{"formula": "monoclinic SnGeSe2", "sg": "P2_1/m", "case": "two-dimensional (2D) nanosheet, number of layers: 2", "xc": "rev-vdW-DF2", "CBM depth below vacuum [eV]": 4.2}
{"formula": "monoclinic InGa3AlAs5", "sg": "Cm", "case": "(010) surface plane, 6.2 Å thick layer", "xc": "GGA-PBE", "CBM depth below vacuum [eV]": 4.6}
{"formula": "Na2PdC2", "sg": "P-3m1", "case": "(11-20) surface, 8.9 Å film", "xc": "GGA-PBE", "CBM depth below vacuum [eV]": 3.0}
{"formula": "orthorhombic Zn2SnO4", "sg": "Pbam", "case": "(010) surface plane, 14.6 Å thick layer", "xc": "HSE06@PBE", "CBM depth below vacuum [eV]": 4.5, "expt.": "Zn2SnO4 (Fd-3m): electron affinity 4.33 eV"}
{"formula": "HfZrO4", "case": "(010) slab, approximately 10 Å thick, indexed in the ordered unit cell, with Se on the outermost O sites", "xc": "GGA-PBE", "CBM depth below vacuum [eV]": 4.5}
{"formula": "3R-MoS2", "sg": "R3m", "case": "sheet, 1 layer", "xc": "r2SCAN meta-GGA", "CBM depth below vacuum [eV]": 4.3, "expt.": "MoS2 (P63/mmc): electron affinity 4 eV"}
{"formula": "Cd2AsCl", "sg": "P3m1", "case": "(11-20) surface, 4.4 Å film", "xc": "HSE06 hybrid DFT", "CBM depth below vacuum [eV]": 3.4}
{"formula": "BN", "sg": "F-43m", "case": "(110) surface, 9.0 Å film", "xc": "DFT-LDA", "CBM depth below vacuum [eV]": 4.7, "expt.": "BN (cubic, F-43m): electron affinity -0.3 eV"}
{"formula": "GeSb2S2Te2", "case": "neutral Te-on-S antisite (3-fold site) in a sheet, 28-atom cell", "xc": "GGA-PBE", "remark": "doubtful", "CBM depth below vacuum [eV]": 5.0}
{"formula": "SnHfO3", "sg": "R-3", "case": "sheet, 1 layer", "xc": "rev-vdW-DF2", "CBM depth below vacuum [eV]": 2.1}
{"formula": "rhombohedral Sb2SSeTe", "sg": "R3m", "case": "two-dimensional (2D) nanosheet, number of layers: 2", "xc": "DFT-LDA", "remark": "doubtful", "CBM depth below vacuum [eV]": 5.6}
{"formula": "orthorhombic MgGeAs2", "sg": "Pna2_1", "case": "(010) surface plane, 4.2 Å thick layer", "xc": "HSE06@PBE", "CBM depth below vacuum [eV]": 3.9}
{"formula": "monoclinic KO3Cl", "sg": "P2_1/m", "case": "(010) surface plane, 11.2 Å thick layer", "xc": "GGA-PBEsol", "CBM depth below vacuum [eV]": 1.7}
{"formula": "CdI2-type HfSe2", "case": "two-dimensional (2D) nanosheet, number of layers: 5", "xc": "r2SCAN meta-GGA", "CBM depth below vacuum [eV]": 5.1}
{"formula": "trigonal In2GaN3", "sg": "P3m1", "case": "(11-20) surface plane, 3.4 Å thick layer", "xc": "PBE+D3(BJ)", "CBM depth below vacuum [eV]": 4.1}
{"formula": "monoclinic SnSSe", "sg": "C2/m", "case": "two-dimensional (2D) nanosheet, layer number N = 1", "xc": "PBE+D3(BJ)", "CBM depth below vacuum [eV]": 5.3}
{"formula": "α-GeSe", "case": "two-dimensional (2D) nanosheet, layer number N = 1", "xc": "DFT-LDA", "CBM depth below vacuum [eV]": 3.6, "expt.": "GeSe (Pnma): electron affinity 4.27 eV (ionisation energy less the band gap)"}
{"formula": "alpha-quartz GeO2", "sg": "P3_121", "case": "(0001) surface plane, 5.8 Å thick layer", "xc": "HSEsol", "CBM depth below vacuum [eV]": 6.0}
{"formula": "InGaPAs", "sg": "P3m1", "case": "(11-20) surface, 6.1 Å film", "xc": "HSEsol", "CBM depth below vacuum [eV]": 4.4}
{"formula": "trigonal Mg3SSe2", "sg": "P-3m1", "case": "(10-10) surface plane, 9.8 Å thick layer", "xc": "GGA-PBEsol", "CBM depth below vacuum [eV]": 3.7}
{"formula": "Ag2O", "case": "(111) slab, thickness of about 8 Å, with substitution of the outermost O by Se", "xc": "DFT-LDA", "CBM depth below vacuum [eV]": 4.5}
{"formula": "Bi2Sb2Se3Te3", "case": "two-dimensional (2D) nanosheet", "xc": "WC", "remark": "doubtful", "CBM depth below vacuum [eV]": 4.8}
{"formula": "trigonal In2SeS", "sg": "P-3m1", "case": "two-dimensional (2D) nanosheet, layer number N = 1", "xc": "PBE+D3(BJ)", "remark": "doubtful", "CBM depth below vacuum [eV]": 4.5}
{"formula": "lonsdaleite (C)", "case": "(0001) surface plane, d_slab = 10.4 Å, hydrogen termination", "xc": "PBE+D3(BJ)", "CBM depth below vacuum [eV]": 0.9}
{"formula": "orthorhombic Si2CN4", "sg": "Aea2", "case": "(100) surface plane, 13.8 Å thick layer", "xc": "HSE06@PBE", "CBM depth below vacuum [eV]": 2.3}
{"formula": "hexagonal CsCdBr3", "case": "(10-10) surface plane, 19.8 Å thick layer", "xc": "GGA-PBE", "CBM depth below vacuum [eV]": 2.7}
{"formula": "tetragonal CaBiS2F", "sg": "P4/nmm", "case": "two-dimensional (2D) nanosheet, number of layers: 2", "xc": "PBE+D3(BJ)", "remark": "doubtful: the k-points may have missed a band edge, or a crossing of bands", "CBM depth below vacuum [eV]": 4.4}
{"formula": "trigonal PtS2", "sg": "P-3m1", "case": "two-dimensional (2D) nanosheet, layer number N = 1", "xc": "LDA+SOC", "CBM depth below vacuum [eV]": 4.8}
{"formula": "CuPt-ordered In2AsSb", "sg": "R3m", "case": "(11-20) surface plane, 8.9 Å thick layer", "xc": "GGA-PBE", "CBM depth below vacuum [eV]": 3.7}
{"formula": "In2GaAl2P5", "sg": "R3m", "case": "(11-20) surface, 6.0 Å film", "xc": "HSE06+D3(BJ)", "CBM depth below vacuum [eV]": 4.6}
{"formula": "tetragonal LaBiOSe2", "sg": "P4/nmm", "case": "(100) surface plane, 4.1 Å thick layer", "xc": "GGA-PBEsol", "CBM depth below vacuum [eV]": 4.3}
{"formula": "trigonal SnO2", "sg": "P3_221", "case": "(0001) surface plane, 8.3 Å thick layer", "xc": "GGA-PBEsol", "CBM depth below vacuum [eV]": 5.6, "expt.": "SnO2 (P42/mnm): electron affinity 4.8 eV"}